Computed values

crystal & symmetry & case & functional & remark & result & measured \\
\hline
In2S2BrI & Pmm2 & - & r2SCAN+D3(BJ) & - & lowest zone-center optical phonon frequency (negative if imaginary) 50.85 cm^-1 & - \\
CsCl-type LuZn & - & - & DFT (r2SCAN) & without LO-TO splitting & ω$_{max}$(Γ) 144 cm^-1 & - \\
hexagonal Y$_2$O$_2$S & P$\bar{3}$m1, #164 & - & DFT-LDA & - & computed bandgap energy 2.8 eV & band gap 4.6 eV \\
TiTeSe$_4$ & C2/m, #12 & on the lattice of ZrTeSe4 & r2SCAN+D3(BJ) & - & computed lowest direct band-gap energy E$_{dir}$ 0.376 eV & - \\
MoAs & P4/nmm, #129 & - & DFT (r2SCAN) & - & lowest zone-center optical phonon frequency (negative if imaginary) 129.0 cm^-1; phonon-limited basal-plane resistivity at 300 K 19.71 μΩ·cm; phonon resistivity ρ$_{ph}$ parallel to c at T = 300 K 27.92 μΩ·cm; electron-phonon mass enhancement parameter λ 0.606; electron MFP at 300 K 4.657 nm & - \\
AuIn$_2$ & P4/mmm, #123 & on the lattice of PdIn2 & hybrid DFT (HSE06) & - & N(E) within ~0.2 eV of E$_F$ 0.226 states/eV per atom & - \\
ScAgAl & P$\bar{6}$m2, #187 & - & optB88-vdW & - & formation energy from the elements -0.4 eV/atom & - \\
Ag5Pd & P-62m & - & hybrid DFT (HSE06) & - & formation energy from the elements -0.1 eV/atom & - \\